Simulation summary

With GW (G0W0@PBEsol), we obtain for ZrSi2GeO8 [P2/m] a theoretical band-gap energy of 3.46 eV.
Calculations on a (110)-cut slab of indium antimonide (thickness: approx. 9 Å) with DFT-PBEsol yield a theoretical band-gap energy of 0.69 eV.
With hybrid DFT (HSE06), we obtain for silicon(001) [C2/m, #12] (film thickness: 11.1 Å, termination: H) a theoretical band-gap energy of 1.83 eV. In experiments on bulk Si (diamond cubic, Fd-3m), the band gap is 1.12 eV (300 K, absorptance spectroscopy with Tauc analysis).
With DFT-PBE, we obtain for In2GaAs3(100) [Imm2, #44] (film 4.2 angstroms in thickness) a theoretical band-gap energy of 1.54 eV.
Calculations on hexagonal cadmium selenide(11-20) (film 4.3 angstroms in thickness) with HSE06@PBE yield a theoretical band-gap energy of 2.95 eV. When bulk CdSe (hexagonal, P63mc) is measured, the band gap is 1.7 eV.
Calculations on GeSi2N4(100) [P21/m, #11] (film 13.5 angstroms in thickness) with hybrid DFT (HSE06) yield a theoretical band-gap energy of 2.12 eV.
Calculations on hcp iron(10-10) [P63/mmc, #194] (film 8.5 angstroms in thickness) with DFT-PBE (remark: doubtful) yield a theoretical band-gap energy of 0.00 eV. Experiment gives bulk Fe (phase not stated) a band gap of 0 eV (a metal, no gap).
Calculations on rhombohedral cadmium metastannate(11-20) (film 8.2 angstroms in thickness) with r2SCAN+D3(BJ) yield a theoretical band-gap energy of 1.71 eV. Experiment gives bulk CdSnO3 (ilmenite, R-3) a band gap of 3.07 eV.
Calculations on YH2F [P6/mmm, #191] with HSE06@PBE yield a theoretical band-gap energy of 2.26 eV.
With PBE+D3(BJ), we obtain for Ga2Te2ClI [P2/m, #10] a theoretical band-gap energy of 1.49 eV.
Calculations on Y3C2Br(11-20) [P-3m1, #164] (film 3.6 angstroms in thickness) with DFT (LDA) yield a theoretical band-gap energy of 0.00 eV.
With RPBE, we obtain for InBP2(11-20) [R3m, #160] (film 3.7 angstroms in thickness) a theoretical band-gap energy of 1.24 eV.
With DFT-PBEsol, we obtain for hafnium silicate [P21/c, #14] a theoretical band-gap energy of 3.03 eV. Experiment gives HfSiO4 (amorphous) a band gap of 6.0 eV.
Calculations on the (100) surface of AlSc4N5 [I4/m] (10.4 Å film) with DFT (r2SCAN) yield a theoretical band-gap energy of 0.96 eV.
Calculations on Mg2SnSiO6 [R3, #146] with DFT-PBE yield a theoretical band-gap energy of 3.17 eV.
Calculations on a two-dimensional structure of carbon with GFN1-xTB (tight binding) yield a theoretical band-gap energy of 0.00 eV.
With hybrid DFT (HSE06), we obtain for a two-dimensional structure of SnSSe [C2/m, #12] (2L) a theoretical band-gap energy of 1.58 eV. Experimentally, SnSSe (alloy, P-3m1) has a band gap of 1.59 eV (nanostructure, diffuse reflectance).
Calculations on a two-dimensional structure of 2H-tin disulfide [P-3m1, #164] (4L) with HSE06@PBE yield a theoretical band-gap energy of 2.20 eV. As measured, SnS2 (P-3m1) has a band gap of 2.27 eV (monolayer).
Calculations on PZT 50/50(010) [Amm2, #38] (film 4.0 angstroms in thickness) with HSEsol yield a theoretical band-gap energy of 2.48 eV.
Calculations on trigonal tellurium(10-11) [P3121, #152] (film 17.9 angstroms in thickness) with revPBE+D3(BJ) yield a theoretical band-gap energy of 0.00 eV. As measured, bulk Te (P3121) has a band gap of 0.33 eV (bulk).
With DFT-PBE, we obtain for Cd4SSe3(010) [Cm, #8] (film 8.7 angstroms in thickness) a theoretical band-gap energy of 1.57 eV.
With DFT-PBE, we obtain for B6PN5 [P31m, #157] a theoretical band-gap energy of 3.73 eV.
Calculations on Al5PAs4 [Imm2, #44] with HSE06+D3(BJ) yield a theoretical band-gap energy of 2.10 eV.
With PBE0@PBE, we obtain for GaAlAsSb [R3m, #160] a theoretical band-gap energy of 1.65 eV.
With DFT-PBEsol, we obtain for PtPdZn2(001) [Cmcm, #63] (film 8.1 angstroms in thickness) a theoretical band-gap energy of 0.00 eV.
With DFT (LDA), we obtain for hexagonal close-packed rhodium(10-11) (film 10.4 angstroms in thickness) a theoretical band-gap energy of 0.00 eV. Experiment gives bulk Rh (Fm-3m) a band gap of 0 eV (a metal, no gap).
Calculations on Sc2TiSiO7 [Cm, #8] with HSEsol yield a theoretical band-gap energy of 5.84 eV.
With HSEsol, we obtain for Zr2TiSnO8 [I-4m2] a theoretical band-gap energy of 4.87 eV.
With PBE0@PBE, we obtain for a two-dimensional structure of α-lead(II) oxide (2L) a theoretical band-gap energy of 3.69 eV. Experimentally, bulk PbO (tetragonal, P4/nmm) has a band gap of 1.9 eV (indirect).
Calculations on 9R-zinc sulfide with hybrid DFT (HSE06) yield a theoretical band-gap energy of 3.31 eV. When ZnS (phase not stated) is measured, the band gap is 3.7 eV (bulk).
With DFT-PBE, we obtain for the (11-20) surface of ZrMoP2 [P-6m2] (8.2 Å film) a theoretical band-gap energy of 0.00 eV.
Calculations on a two-dimensional structure of 1T-hafnium disulfide [P-3m1, #164] (layer number N = 1) with vdW-DF-cx yield a theoretical band-gap energy of 1.13 eV. In experiments on bulk HfS2 (P-3m1), the band gap is 1.96 eV (indirect).